DFT results

DFT-PBEsol predicts that the (11-20) surface of δ′-NbN [P63/mmc] (4.4 Å film) has a DOS near E_F (about ±0.2 eV) of 0.757 states/eV per atom.
DFT-PBE gives the ordered Ga0.5Al0.5As (100) surface [Pmn21, #31] (6.1 Å film) an E_vac − E_VBM of 5.2 eV.
DFT-r2SCAN predicts that an atomically thin sheet of ordered GaTe0.5S0.5 (remark: doubtful) has an E_vac − E_VBM of 5.7 eV.
r2SCAN+rVV10 gives an atomically thin sheet of Ge2Sb2S5 [P-3m1, #164] (1 layer) a mean nearest-neighbor separation of 2.670 Å, a distance between the outermost atomic planes of 12.71 Å and a lattice parameter a of 3.844 Å.
PET-OMAD-S (machine-learned potential) gives NbZr2Hf5N8 [Pm, #6] a Hill-averaged shear modulus G_H of 146.4 GPa, a Young's modulus (Voigt–Reuss–Hill average) of 369.8 GPa and a ν_VRH of 0.263.
mBJ predicts that ordered Mg0.5Zn0.5O [P-4m2, #115] has a calculated widest band gap in the vicinity of the Fermi level of 3.802 eV and a calculated gap between the highest occupied and lowest unoccupied levels of 3.802 eV. Experimentally, Mg0.5Zn0.5O (alloy, P63mc) has a band gap of 4.5 eV (film).
DFT-PBE gives a neutral vacancy on the nitrogen sublattice (VN) (next to 3 Al and 3 Sc) in ordered Sc0.6Al0.4N [C2/m, #12] (30-atom cell, from the pure elements) (remark: doubtful: it includes the strain energy of another functional's geometry) a formation energy of 3.3 eV.
DFT-r2SCAN predicts that a neutral O vacancy in cristobalite-type BAsO4 [I-4] (30-atom cell, from the pure elements) has a formation energy of 2.6 eV.
SevenNet-0 (machine-learned potential) gives gallium substituting for nickel (GaNi) in Al3NiPt [P3m1, #156] (1 in 6) an energy of substitution of 1.4 eV.
DFT-PBE gives mercury substituting for silver (HgAg) in rocksalt silver chloride [Fm-3m, #225] (12.5% Hg) a lattice parameter a of 5.663 Å, an avg. dopant–NN distance (6 neighbors) of 2.965 Å and a relative change in volume per atom of 3.102 %.
rev-vdW-DF2 gives bismuth substituting for selenium (BiSe) (site 2 of 2) in Mo3WSe4Te4 [P-6m2, #187] (25% Bi) a lattice parameter a of 3.433 Å, a c-axis lattice parameter of 27.58 Å, an avg. dopant–NN distance (3 neighbors) of 2.957 Å and a relative change in volume per atom of 2.714 %.
SevenNet-0+D3(BJ) (machine-learned potential) gives TiHfPb2O6 [P4/mmm, #123] a formation enthalpy of -2.5 eV atom⁻¹.
DFT-PBE predicts that the CuRh (11-20) surface [P-6m2, #187] (8.0 Å film) has a work function φ of 4.5 eV.
DFT-PBEsol gives the Sb2AsS2 (110) surface [C2/m, #12] (3.7 Å film) a DOS near E_F (about ±0.2 eV) of 0.155 states/eV per atom.
PBE+D3(BJ) gives Bi substituting for Mo in WMoS4 [P-6m2] (1 in 4) a lattice parameter a of 3.253 Å, a c-axis lattice parameter of 11.93 Å, an avg. dopant–NN distance (6 neighbors) of 2.618 Å and a relative change in volume per atom of 5.068 %.
DFT-PBE gives barium iron tantalate [P4/mmm, #123] a lattice parameter a of 4.028 Å and a c-axis lattice parameter of 8.481 Å.
DFT (LDA) predicts that Ta2Si [Ibam] (under -1% of biaxial strain in the (100) plane) has a DOS near E_F (about ±0.4 eV) of 0.585 states/eV per atom.
PET-OMat-S (machine-learned potential) gives ordered KI0.75Cl0.25 [Im-3m, #229] a mean atomic volume of 38 Å3/atom.
DFT (LDA) predicts that gallium substituting for silicon (GaSi) in ZnSiPAs [Cc, #9] (1 in 8) has an energy of substitution of 0.4 eV.
PET-OMat-S (machine-learned potential) predicts that Lu substituting for Sc in ScSbO4 [I-4] (1 in 8) has an energy of substitution of -0.4 eV.
DFT-PBEsol predicts that fluorine substituting for oxygen (FO) (site 2 of 6) in Zn5MgO6 [P3m1, #156] (1 in 18) has an energy of substitution of 0.3 eV.
DFT-PBEsol predicts that the gold(III) oxide (010) surface [Fdd2, #43] (6.5 Å film) (remark: doubtful: the gap is so narrow that the bands may be crossed or inverted) has a calculated energy gap of 0.1 eV.
r2SCAN+D3(BJ) predicts that a neutral Sb vacancy (site 1 of 3) in BiSb3Se6 [Cm] (30-atom cell) has an average displacement of first-nearest-neighbor atoms away from the defect site of 0.040 Å and a maximum displacement of a host atom from its unrelaxed position of 0.320 Å.
PBE+D3(BJ) gives the rocksalt lithium fluoride (001) surface (17.6 Å film) an electron affinity χ of 0.6 eV. As measured, LiF (Fm-3m) has an electron affinity of 1 eV (nanostructure, 15 nm nanocrystalline film on Si(001), not epitaxial, (e).
DFT-PBE gives the (010) surface of baddeleyite (zirconia) (7.9 Å film) an electron affinity χ of 1.7 eV. In the lab, ZrO2 (phase not stated) shows an electron affinity of 2.07 eV.
PBE+D3(BJ) predicts that a neutral Se vacancy in Ga4SeS3 [P3m1] (under -2.4% of biaxial strain in the (0001) plane, 32-atom cell) has an average displacement of first-nearest-neighbor atoms away from the defect site of -0.251 Å and a maximum displacement of a host atom from its unrelaxed position of 0.265 Å.
DFT-r2SCAN predicts that Cu2BrCl [P-4m2] has a Hill-averaged shear modulus G_H of 10.60 GPa, a Young's modulus (Voigt–Reuss–Hill average) of 29.80 GPa, a ΔH_mix relative to CuCl (F-43m) and CuBr (F-43m) of 3.475 meV per atom, a ν_VRH of 0.406, a polycrystalline longitudinal elastic wave velocity v_l of 3.730 km/s and a v_t (polycrystal) of 1.482 km/s.
DFT-PBE gives the Mo4Nb3 (100) surface [C2/m, #12] (10.1 Å film) a surface energy γ of 3.1 J m-2.
DFT-PBEsol gives Heusler Co2FeGe [Fm-3m, #225] a total magnetic moment per atom of 1.3 μ_B/atom. Experimentally, it has a saturation moment per atom of 1.435 μB (full-Heusler).
DFT-PBE gives Cd4CaSrSb4 [C2/m, #12] a formation enthalpy of -0.5 eV atom⁻¹.
DFT-PBE predicts that an atomically thin sheet of SnNi3O4 has a mean nearest-neighbor separation of 1.924 Å, a distance between the outermost atomic planes of 1.723 Å, a lattice parameter a of 5.246 Å, a mean separation ⟨d⟩ between tin and its 4 closest neighbors of 2.273 Å and a mean separation ⟨d⟩ between nickel and its 4 closest neighbors of 1.888 Å.
DFT (LDA) gives an atomically thin sheet of CrTiTe4 [C2/m, #12] (1 layer) a DOS near E_F (about ±0.2 eV) of 0.406 states/eV per atom and a maximum local spin moment of 3.038 μB.